{"formula": "Zr2CN", "sg": "C2/m", "xc": "PBE", "DOS within ~0.2 eV of EF [states/eV per atom]": 0.262}
{"formula": "Zn2SeTe", "sg": "P3m1", "xc": "LAK", "hole effective mass (harmonic mean over directions) [m₀]": 0.294}
{"formula": "MgZnO2 (magnesium zinc oxide)", "sg": "P4/mmm", "case": "under uniaxial strain of -1.5% in the [100] direction", "xc": "PBE", "calculated band gap [eV]": 1.52, "experimental value": "Mg0.5Zn0.5O (alloy): band gap = 4.5 eV (film)"}
{"formula": "Ti2AuCuSi4", "sg": "P-4m2", "xc": "PBEsol", "mean atomic volume [Å³/atom]": 14.2}
{"formula": "Ga3PAsSb", "sg": "Imm2", "case": "under uniaxial strain of +1.2% in the [001] direction", "xc": "PBEsol", "remark": "doubtful: the gap is so narrow that the bands may be inverted", "CBM effective mass [m₀]": 0.03}
{"formula": "B6As5N", "sg": "P31m", "xc": "GFN1-xTB (tight binding)", "lowest optical phonon frequency at Γ (imaginary shown as negative) [cm-1]": 149.3}
{"formula": "ZrHfO4", "sg": "I-4m2", "case": "+1.5% biaxial strain in the (001) plane", "xc": "PBE", "calculated lowest direct band-gap energy E_dir [eV]": 4.171}
{"formula": "InGaAlP3 (indium gallium aluminum phosphide)", "sg": "Cm", "case": "(100)-plane biaxial strain: +0.75%", "xc": "HSE06@PBE", "calculated lowest direct band-gap energy E_dir [eV]": 2.189}
{"formula": "La-Cr-Zn compound LaCrZn4", "sg": "P-62m", "xc": "PBE", "mean atomic volume [Å³/atom]": 19.1}
{"formula": "V2GeO4F2", "sg": "Pnma", "xc": "r2SCAN", "lattice constant a [angstrom]": 9.423, "b-axis length [angstrom]": 8.706, "lattice parameter c [angstrom]": 4.952, "density [g/cm3]": 4.521, "avg. NN distance rNN [angstrom]": 1.842, "experimental value": "a = 9.336, b = 8.898, c = 4.912 Å (diffraction, on the paper's own axes)"}
{"formula": "LaScAl2O6", "sg": "P-3m1", "xc": "revPBE", "calculated band gap [eV]": 3.62}
{"formula": "In2Ga3PSb4", "sg": "R3m", "xc": "PET-MAD-S 1.6 (machine-learned potential)", "lowest optical phonon frequency at Γ (imaginary shown as negative) [cm-1]": 29.31}
{"formula": "VSnSe4 (vanadium tin selenide)", "case": "2D slab, strained -0.75% along both in-plane axes", "xc": "PBE", "WF [eV]": 5.47}
{"formula": "CdHgCl4 (cadmium mercury chloride)", "sg": "P-4m2", "xc": "PET-MAD-S 1.6+D3(BJ) (machine-learned potential)", "mean atomic volume [Å³/atom]": 25.3}
{"formula": "InAlO3 (indium aluminum oxide)", "sg": "R32", "case": "(0001)-plane biaxial strain: -0.5%", "xc": "revPBE+D3(BJ)", "CBM effective mass [m₀]": 0.27}
{"formula": "WSeTe", "case": "2D slab", "xc": "HSE06", "remark": "doubtful", "electron affinity [eV]": 2.96}